First-principles data

We ran r2SCAN+SOC on hexagonal calcium magnesium germanide CaMgGe (P6̄2m) and found that its band gap Eg including spin-orbit coupling (r2SCAN) is 0.06 eV. When trigonal indium gallium fluoride InGaF₆ (P3̄1c) is calculated with r2SCAN+SOC, the band gap Eg including spin-orbit coupling (r2SCAN) is 5.44 eV. When orthorhombic barium selenide BaSe₃ (Cmcm) is calculated with r2SCAN+SOC, the band gap Eg including spin-orbit coupling (r2SCAN) is 0.33 eV. In the lab, BaSe3 (P-421m) shows a band gap of 1.6 eV (powder, optical absorption edge). We ran r2SCAN+SOC on monoclinic O8 P2 Sn1 Ti1 (P2₁/m) and found that its band gap Eg including spin-orbit coupling (r2SCAN) is 2.17 eV. When Li4OCl2 (I4/mmm) is calculated with r2SCAN+SOC, the band gap Eg including spin-orbit coupling (r2SCAN) is 5.91 eV. When tetragonal Pa1 Rb1 S2 Se1 (P4/mmm) is calculated with r2SCAN+SOC, the band gap Eg including spin-orbit coupling (r2SCAN) is 0.96 eV. We ran r2SCAN+SOC on tetragonal magnesium zirconium nitride MgZrN₂ (I4₁/amd) and found that its band gap Eg including spin-orbit coupling (r2SCAN) is 0.98 eV. When Mg2InTaO6 (R3) is calculated with r2SCAN+SOC, the band gap Eg including spin-orbit coupling (r2SCAN) is 4.42 eV. When tetragonal lithium copper aluminum sulfide LiCuAl₂S₄ (I4̄) is calculated with r2SCAN+SOC, the band gap Eg including spin-orbit coupling (r2SCAN) is 2.70 eV. We ran r2SCAN+SOC on rhombohedral Ca3 Na6 P4 S16 (R3m) and found that its band gap Eg including spin-orbit coupling (r2SCAN) is 2.73 eV. When monoclinic Br12 Ge1 Mg5 (C2/m) is calculated with r2SCAN+SOC, the band gap Eg including spin-orbit coupling (r2SCAN) is 3.69 eV. We ran r2SCAN+SOC on K2PaSbO6 (P4/mmm) and found that its band gap Eg including spin-orbit coupling (r2SCAN) is 2.97 eV. We ran r2SCAN+SOC on rhombohedral barium aluminum niobium oxide Ba₂AlNbO₆ (R3̄m) and found that its band gap Eg including spin-orbit coupling (r2SCAN) is 3.19 eV. We ran r2SCAN+SOC on monoclinic B1 Ba1 Se4 Y1 (P2₁/m) and found that its band gap Eg including spin-orbit coupling (r2SCAN) is 1.68 eV. We ran r2SCAN+SOC on monoclinic strontium aluminum niobium oxide Sr₄AlNbO₈ (P2₁/c) and found that its band gap Eg including spin-orbit coupling (r2SCAN) is 3.57 eV. We ran r2SCAN+SOC on tetragonal O12 Sb4 Sn1 (I4/mmm) and found that its band gap Eg including spin-orbit coupling (r2SCAN) is 1.55 eV.